At the an optimally tuned hybrid (PBE-based) level, Li2(NH2)Br (Pmmn) shows a tuned fraction of short-range exact exchange of 39.1 % and a Wannier spread Ω of the orbital used for tuning of 1.18 Å². According to hybrid DFT (HSE06), cubic K3NbS4 (#217) has a ΔHf of -1.32 eV/atom. At the hybrid DFT (HSE06) level, YAgTe2 (P3m1) shows a calculated energy band gap of 1.79 eV. At the DFT (r2SCAN) level, cubic Al3Ga (#221) shows a net spin moment of 0.00 μ_B/atom. According to r²SCAN+rVV10, for the best-conducting or the mean polarisation, Nb4Mo3Pd (Im-3m) has an energy of the lowest-lying plasmon mode for the most conducting or the mean polarization of 11.33 eV. According to DFT (r2SCAN), triclinic GaO6PSi (#1) has a volume of 12.8 Å^3/atom. According to DFT (r2SCAN), HfTiH3 (Cmmm) has a volume of 9.3 Å^3/atom. According to r²SCAN+rVV10, hexagonal Cs3HfITe3 (#173) has a lowest optical phonon frequency of 7 cm-1 and an ω_max(Γ) with LO–TO splitting of 170 cm-1. At the DFT (r2SCAN) level, hexagonal Ge2HK (#186) shows a calculated energy band gap of 0.95 eV. At the vdW-DF-cx level, cubic AgCl6Cs2Y (#225) shows a volume of 29.9 Å^3/atom. At the PBEsol, from the optical spectrum level, rhombohedral P2TeZr3 (#166) (wavelength: 633, thickness: 10) shows a ħω_p (Drude) of 3.67 eV. According to hybrid DFT (HSE06), orthorhombic N4NaNbZr2 (#65) has a volume of 11.6 Å^3/atom. According to DD-r²SCANH with spin-orbit coupling, orthorhombic O4TiZr (#35) has a calculated energy band gap of 4.71 eV. Experimentally, O4TiZr (alloy, Pbcn) has a band gap of 3.65 eV (diffuse reflectance at room temperature). According to r²SCAN, for one domain at 0 K, orthorhombic AlHO2Sr (#46) has an unsigned longitudinal piezoelectric modulus d in the c direction of 15.3 pC/N. At the DFT (r2SCAN) level, Li4Y3Ge4 (Immm) shows a net spin moment of 0.00 μ_B/atom. At the hybrid DFT (HSE06) level, tetragonal Mg3O4Zn (#139) shows a calculated energy band gap of 4.40 eV. At the an optimally tuned hybrid (PBE-based) level, cubic MgSeTe (#198) shows a tuned fraction of short-range exact exchange of 32.1 % and a Wannier spread Ω of the orbital used for tuning of 3.06 Å². At the DFT (r2SCAN) level, monoclinic LiP3Zn4 (#8) shows a net spin moment of 0.00 μ_B/atom. According to DFT (r2SCAN), hexagonal CIr3Zr5 (#193) has a ΔHf of -0.84 eV/atom. At the PBEsol, quasi-harmonic to first order level, TbH2 (Fm-3m) shows an average αL (PBEsol, 300–1000 K) of 11.7 ×10⁻⁶ K⁻¹, an orientationally averaged linear TEC α at T = 300 K (GGA-PBEsol) of 6.7 ×10⁻⁶ K⁻¹ and a PBEsol Grüneisen parameter γ at 300 K of 1.02. At the PBEsol with the coupling to phonons level, tetragonal Nb5ZnZr2 (#123) shows a linear specific heat coefficient of 43.66 mJ/(mol K²). At the r²SCAN+rVV10 level, monoclinic MoRb2Se4 (#11) shows an E_compound − E_competing phases of 7 meV/atom. According to Boltzmann equation in r²SCAN, tetragonal BiLiO4Pd2 (#129) has a r2SCAN direction-averaged lattice thermal conductivity κL at 300 K of 13.2 W/(m K). At the r²SCAN+rVV10 level, tetragonal B2BeIr2 (#139) shows a ΔHf of -0.14 eV/atom. According to vdW-DF3-opt2, orthorhombic IInO (#29) has a net spin moment of 0.00 μ_B/atom. According to r²SCAN+rVV10, tetragonal BrErO (#129) has a D_calc of 7.44 g/cm³ and an E_compound − E_competing phases of -104 meV/atom. At the r²SCAN with independent particles and HSE06's gap level, B2S3 (Cm) shows an independent-particle electronic dielectric constant of 3.89, an Abbe's number of 11.2, a polarization-dependent absorption edge shift of 0.21 eV and a linear absorption coefficient at a wavelength of 589 nm of 0.00 per μm. At the hybrid DFT (HSE06) level, Na2LiAuSe2 (Ibam) shows a calculated energy band gap of 3.04 eV. At the DFT (r2SCAN) level, orthorhombic In3LuY4 (#63) shows a net spin moment of 0.00 μ_B/atom. According to r²SCAN+rVV10, orthorhombic CuHfSe3Tl (#63) has a ΔHf of -0.99 eV/atom. At the DFT (r2SCAN) level, La2WO6 (Ccce) shows a D_calc of 6.84 g/cm³, an E_compound − E_competing phases of 17 meV/atom and a cohesive energy Ec of 6.91 eV/atom. According to r²SCAN+rVV10, Ca4P2O (I4/mmm) has a ΔHf of -1.93 eV/atom.